Computed values

AsO$_8$PY$_2$ (I$\bar{4}$m2) by PBEsol → density 4.557 g/cm³, mean distance to the nearest neighbour 1.739 Å, lattice constant a 6.985 Å, lattice constant c 6.149 Å, mean distance from As to its 4 nearest neighbours 1.701 Å, mean distance from P to its 4 nearest neighbours 1.555 Å
CoNiRu (P2$_1$/m) by MACE-MPA-0 (machine-learned potential) → formation energy 0.14 eV/atom
CaZn2Sb2 (P-3m1), (11-20) surface, 9.0 Å film by PBEsol (remark: doubtful: it includes the strain energy of another functional's geometry) → surface energy 0.61 J/m2
HgO$_8$SSeZn (Pm), neutral oxygen vacancy (site 6 of 6), cell size N$_{atoms}$ = 24 by LDA → computed widest gap near the Fermi level 1.770 eV, computed gap between filled and empty levels 1.770 eV
AlCu$_5$ (P2/m) by EAM (force field) → volume 12.6 Å³/atom
AlO$_6$Ti$_3$ (R3) by PBEsol → density of states within about 0.4 eV of the Fermi level 0.565 states/eV per atom, energy of mixing from Al2O3 and Ti2O3 in the R-3c structure 74.60 meV/atom
MnBiSbTe4 (R3m), sheet, 1 layer by LDA → electron affinity 4.15 eV
Al7P3Sb4 (C2) by vdW-DF-cx → hole mass (harmonic mean over directions) 0.291 m_e
chalcopyrite CuGaSe$_2$(110) surface (I$\bar{4}$2d), film 5.9 angstroms in thickness by PBEsol → electron affinity 4.76 eV [observed: CuGaSe2 (I-42d): electron affinity 4 eV]
ordered Al$_{0.5}$Ga$_{0.5}$As(010) surface (Cm), film 4.0 angstroms in thickness by AM05 → ionization potential 5.45 eV
ZnAl (R-3m), neutral Al-on-Zn antisite, 50-atom cell by PBE → mean outward shift of the defect site's first shell of neighbours 0.008 Å, largest shift of a host atom 0.029 Å
h-MgO(0001) surface (P6$_3$/mmc), film 10.6 angstroms in thickness by PBE → electron affinity 2.20 eV [observed: MgO (rocksalt, Fm-3m): electron affinity 0.85 eV (300 K)]
Ir$_2$P (Fm$\bar{3}$m) by RPBE → density of states within about 0.2 eV of the Fermi level 0.311 states/eV per atom, mean Fermi velocity 9.576 10⁵ m/s
As$_2$S$_3$ (C2/m) by LDA → computed widest gap near the Fermi level 0.607 eV, computed gap between filled and empty levels 0.607 eV [observed: As2S3 (amorphous): optical gap 2.32 eV (Tauc plot)]
beta-Ge$_3$N$_4$(0001) surface, film 7.8 angstroms in thickness by revTPSS → ionization potential 5.99 eV
MgZnO2 (Pmc21), (010) surface, 16.8 Å film by PBEsol → mean distance to the nearest neighbour 1.945 Å, distance between the film's outermost nuclei 14.94 Å, shortest distance between two atoms 1.891 Å
AsNbO$_5$ (Pnma) by r²SCAN (remark: doubtful: it includes the strain energy of another functional's geometry) → formation energy -2.14 eV/atom
tetragonal C$_2$La (I4/mmm), neutral interstitial oxygen, 24-atom cell, C-rich growth conditions by MACE-MPA-0 (machine-learned potential) → formation energy -2.26 eV
Mo$_2$O$_8$ScTl (P$\bar{3}$m1), phosphorus atom occupying an oxygen lattice site (1-fold site), with 12.5% phosphorus by PBEsol → mean distance from the doped site to its nearest neighbour 2.312 Å, change in volume per atom 4.771 %
(100) CuNd2O4 surface (I4/mmm), 5.8 Å thick layer by PBEsol → mean distance to the nearest neighbour 2.101 Å, distance between the film's outermost nuclei 3.881 Å, shortest distance between two atoms 1.923 Å
ordered Cd$_{0.5}$Hg$_{0.5}$S(11$\bar{2}$0) surface (R3m), film 4.1 angstroms in thickness by PBEsol → surface energy 0.27 J/m2
ordered Si$_{0.5}$Ge$_{0.5}$ (Pm), neutral silicon vacancy (site 2 of 4), cell size N$_{atoms}$ = 32 by PBE → mean outward shift of the defect site's first shell of neighbours -0.277 Å, largest shift of a host atom 0.388 Å
fluorite-type H$_2$Sc (Fm$\bar{3}$m), oxygen atom occupying a hydrogen lattice site, with 12.5% oxygen by PBEsol → density of states within about 0.4 eV of the Fermi level 0.325 states/eV per atom
wurtzite GaSb (P63mc), (11-20) surface, 6.5 Å film by PBEsol → computed band gap 0.46 eV [observed: GaSb (P63mc): band gap 0.84 eV (nanostructure, monochromated valence EELS onset)]
lautite (AsCuS), (001)-oriented surface, film 8.1 angstroms in thickness by LDA (remark: doubtful: it includes the strain energy of another functional's geometry) → surface energy 1.31 J/m2
β-HgS (F-43m) by LDA → bulk modulus 65 GPa [observed: HgS (cinnabar): bulk modulus 19.4 GPa (isothermal, powder XRD)]
In4Se3S (C2/m) by PBE+D3(BJ) → volume 28.6 Å³/atom
CdHg4Se4Te (Imm2), (010) surface, 4.5 Å film by PBE+D3(BJ) → electron affinity 4.23 eV
O$_2$W (P6$_3$/mmc), two-dimensional (2D) nanosheet, 3-layer by PBE → ionization potential 6.24 eV
AsB$_3$Sb$_2$ (Imm2) by PET-OMat-S (machine-learned potential) → volume 16.8 Å³/atom
BaSi(001) surface (Cmcm), film 4.1 angstroms in thickness by PBEsol → mean distance to the nearest neighbour 2.817 Å, distance between the film's outermost nuclei 2.545 Å, shortest distance between two atoms 2.294 Å
Cl$_4$PtRb$_2$ (P4/mmm), bismuth atom occupying a platinum lattice site, substitution level 1/4 by PET-OMat-S (machine-learned potential) → substitution energy -0.37 eV